DFT results

cubic ordered Zr0.5Ti0.5O2 (space group F-43m, #216); AM05; volume per atom 27 Å³ per atom
orthorhombic Li2TaNbO6 (space group Amm2, #38); PBEsol (remark: doubtful); effective mass of electrons 2.45 m_e
B1 ScN, same cell size and shape as HfN; LDA; DOS within ~0.2 eV of E_F 0.029 states/eV per atom
AgCuCl2 (space group P3m1), +3.6% biaxial strain in the (0001) plane, other dimensions held; PBE (remark: doubtful: the gap is so narrow that the bands may be inverted); m_h* (harmonic average over directions) 0.889 m_e
monoclinic Mg2GeSiO6 (space group Cc, #9), strained +3% in shear between [100] and [010]; PBEsol; elastic strain energy 1.795 meV per atom; shear component of the stress tensor 1.667 GPa
Ba2TiRuO6 (space group Fm-3m); TPSS (remark: doubtful: the cells may be in different spin or electronic states, so their differences needn't come from the stated change); DOS within ~0.2 eV of E_F 0.662 states/eV per atom
trigonal SnWS4 (space group P3m1, #156); LDA; DOS within ~0.2 eV of E_F 0.231 states/eV per atom
Sc2Ge2Te5 (space group P-3m1); LDA; m_h* (harmonic average over directions) 0.600 m_e
triclinic Ge2SiCN4O2 (space group P1, #1); HSE06@PBE; calculated lowest direct bandgap 5.506 eV
C (space group Fd-3m); r²SCAN; volume per atom 6 Å³ per atom; vs experiment: volume 5.67 Å³/atom (313 K, diffraction)
orthorhombic ScHO2 (space group Cmc21, #36); r²SCAN+D3(BJ); total energy with respect to the R-3m structure -51.39 meV per atom
tetragonal Pb2MgMoO6 (space group I4/m, #87), (001)-plane biaxial strain: -3%; PET-OMat-S (machine-learned potential); volume per atom 13 Å³ per atom
tetragonal ordered ZnSe0.5Te0.5 (space group P-4m2, #115), +2% strain applied along the [110] axis; Stillinger-Weber (force field); volume per atom 26 Å³ per atom
rhombohedral Rb2LiOs2O6 (space group R-3, #148); PBE; volume per atom 15 Å³ per atom
Ge2SbAlS5, ultrathin sheet, biaxial in-plane strain ε = -0.8%; PBE; elastic strain energy 1.117 meV per atom; average in-plane stress σ_2D (+ tensile, − compressive) -1.667 N/m
hexagonal YP2 (space group P6/mmm, #191); r²SCAN; volume per atom 19 Å³ per atom
GeSn5N8 (space group Pm); MACE-MPA-0 (machine-learned potential); volume per atom 16 Å³ per atom
rhombohedral GaAlAsSb (space group R3m, #160); r²SCAN (remark: without LO-TO splitting); maximum zone-center phonon frequency (no LO-TO splitting) 325 cm-1
Sb2GaP3 (space group P-6m2); LDA; DOS within ~0.2 eV of E_F 0.350 states/eV per atom
hexagonal Ba2AgAuSb2 (space group P-6m2, #187); LDA; calculated band-gap energy 0.0 eV
tetragonal YScN2 (space group P4/mmm, #123), strained +3.6% in shear between [001] and [110]; PBE0; calculated band-gap energy 1.6 eV
monoclinic Cu2H2OS (space group Pm, #6), -2.4% strain along [010], no Poisson relaxation; PBE; calculated band-gap energy 0.0 eV
tetragonal Sc5YN6 (space group P4/mmm, #123); PET-OMat-S+D3(BJ) (machine-learned potential); isotropic shear modulus μ (Hill approximation) 151.3 GPa; Hill Young's modulus E_H 359.5 GPa; elastic tensor component C11 395.2 GPa; elastic tensor component C12 89.68 GPa; elastic tensor component C13 90.59 GPa; elastic tensor component C33 398.6 GPa
RbMnTe2 (space group I-4m2), +3% biaxial strain in the (001) plane; PBEsol; net spin moment 1.0 μB per atom